Simulation summary

Calculations on NbTa [#67] (on the lattice of TaW) with LDA yield a density of states within about 0.2 eV of the Fermi level of 1.372 states/eV per atom and a mean Fermi velocity of 4.615 10⁵ m/s. With rev-vdW-DF2+SOC, we obtain for K2HfRuO6 [Fm-3m] a density of states within about 0.2 eV of the Fermi level of 0.499 states/eV per atom and a largest spin moment on one atom of 0.003 μB. With r2SCAN, we obtain for fct PtCo (+2.4% uniaxial strain along [110]) a density of states within about 0.2 eV of the Fermi level of 0.787 states/eV per atom, a mean Fermi velocity of 4.681 10⁵ m/s, a spin polarisation near the Fermi level of -64.01 %, a largest spin moment on one atom of 2.199 μB, an energy relative to the unstrained cell of 2.516 meV/atom and a uniaxial stress, positive in tension of -0.495 GPa. In experiments on PtCo (P4/mmm), the ordered moment is 1.7 μB (for Co, on a powder). Calculations on Co2RhAl3 [Cmmm] with r2SCAN+rVV10 yield a density of states within about 0.2 eV of the Fermi level of 0.356 states/eV per atom. Calculations on Ir3V [#221] (+3% uniaxial strain along [001]) with r2SCAN yield a density of states within about 0.2 eV of the Fermi level of 0.510 states/eV per atom, a mean Fermi velocity of 5.052 10⁵ m/s and a uniaxial stress, positive in tension of 12.54 GPa. Calculations on NbPdZn2 [P4/mmm] with WC yield a density of states within about 0.2 eV of the Fermi level of 0.434 states/eV per atom and a mean Fermi velocity of 5.130 10⁵ m/s. With HSE06, we obtain for WZr3Si2 [#42] a density of states within about 0.2 eV of the Fermi level of 0.496 states/eV per atom, a shear modulus (Hill average) of 118.6 GPa, a Young's modulus (Hill average) of 287.3 GPa, a Poisson's ratio (Hill average) of 0.211, a longitudinal speed of sound in a polycrystal of 6.338 km/s and a transverse speed of sound in a polycrystal of 3.835 km/s. With HSE06, we obtain for Zr2SbP [#194] a density of states within about 0.2 eV of the Fermi level of 0.189 states/eV per atom. Calculations on Co3Fe2Ge [#164] (-1% uniaxial strain along [0001]) with rev-vdW-DF2 yield a density of states within about 0.2 eV of the Fermi level of 0.955 states/eV per atom, a spin polarisation near the Fermi level of -62.99 % and a largest spin moment on one atom of 2.753 μB. With PBEsol, we obtain for Ru7Nb [#187] a density of states within about 0.2 eV of the Fermi level of 0.860 states/eV per atom, a shear modulus (Hill average) of 138.2 GPa, a Young's modulus (Hill average) of 361.3 GPa, an elastic constant C11 of 537.7 GPa, an elastic constant C12 of 218.1 GPa and an elastic constant C13 of 173.4 GPa. With HSE06, we obtain for GaPd2Ba [#166] a density of states within about 0.2 eV of the Fermi level of 0.366 states/eV per atom and a mean Fermi velocity of 5.874 10⁵ m/s. Calculations on YTaGe [P4/nmm] with HSE06 yield a density of states within about 0.2 eV of the Fermi level of 0.807 states/eV per atom, a shear modulus (Hill average) of 54.46 GPa, a Young's modulus (Hill average) of 141.0 GPa, an elastic constant C11 of 162.1 GPa, an elastic constant C12 of 130.5 GPa and an elastic constant C13 of 60.57 GPa. Calculations on In3MgBa2 [#8] (at 1.5 GPa) with rev-vdW-DF2 yield a density of states within about 0.2 eV of the Fermi level of 0.531 states/eV per atom. Calculations on AuTe2S [#8] with HSE06 yield a density of states within about 0.2 eV of the Fermi level of 0.187 states/eV per atom and a mean Fermi velocity of 8.642 10⁵ m/s. With PBEsol, we obtain for L12 Pt3Fe [#221] (+1.5% uniaxial strain along [110]) (remark: not the ground state) a density of states within about 0.2 eV of the Fermi level of 1.165 states/eV per atom, a mean Fermi velocity of 3.063 10⁵ m/s, a spin polarisation near the Fermi level of -41.82 %, a largest spin moment on one atom of 3.276 μB, an energy relative to the unstrained cell of 2.576 meV/atom and a uniaxial stress, positive in tension of 3.708 GPa. Experimentally, unstrained Pt3Fe (Cu3Au type, Pm-3m) has an ordered moment of 3.3 μB (for Fe, atomically ordered, neutron diffraction). With optB88-vdW, we obtain for CoTa2 [#140] (-1% biaxial strain in the (110) plane) (remark: doubtful: the average over energy may be far from the value at the Fermi level itself, and can even change the other way) a density of states within about 0.2 eV of the Fermi level of 0.826 states/eV per atom. With r2SCAN+rVV10, we obtain for A15 V3Sn [Pm-3n] (-0.5% uniaxial strain along [110]) a density of states within about 0.2 eV of the Fermi level of 1.414 states/eV per atom, an energy relative to the unstrained cell of 0.107 meV/atom and a uniaxial stress, positive in tension of -0.291 GPa. Calculations on NiRuGe2 [#225] with PBEsol yield a density of states within about 0.2 eV of the Fermi level of 0.891 states/eV per atom, a mean Fermi velocity of 3.697 10⁵ m/s, an elastic constant C11 of 185.7 GPa, an elastic constant C12 of 192.3 GPa and an elastic constant C44 of 17.70 GPa. With PBEsol+D3, we obtain for InGaSb2 [P2/m] a density of states within about 0.2 eV of the Fermi level of 0.515 states/eV per atom and a mean Fermi velocity of 8.453 10⁵ m/s. Calculations on AlNi6Zr [#123] (+3% biaxial strain in the (110) plane) with r2SCAN-L yield a density of states within about 0.2 eV of the Fermi level of 0.774 states/eV per atom. Calculations on NbO (niobium monoxide) [#166] with r2SCAN yield a density of states within about 0.2 eV of the Fermi level of 0.437 states/eV per atom and a mean Fermi velocity of 7.663 10⁵ m/s. With OFR2, we obtain for Ni3Al (trinickel aluminide) [#225] a density of states within about 0.2 eV of the Fermi level of 0.733 states/eV per atom and a mean Fermi velocity of 2.948 10⁵ m/s. With r2SCAN, we obtain for VO2 (vanadium dioxide) [#58] (on the lattice of MnO2) a density of states within about 0.2 eV of the Fermi level of 0.470 states/eV per atom, a spin polarisation near the Fermi level of 100 % and a largest spin moment on one atom of 0.921 μB. With PBEsol, we obtain for CoRu2Mo [#123] a density of states within about 0.2 eV of the Fermi level of 0.883 states/eV per atom, a mean Fermi velocity of 4.110 10⁵ m/s, a shear modulus (Hill average) of 168.2 GPa, a Young's modulus (Hill average) of 428.1 GPa, an elastic constant C11 of 470.0 GPa and an elastic constant C12 of 221.5 GPa.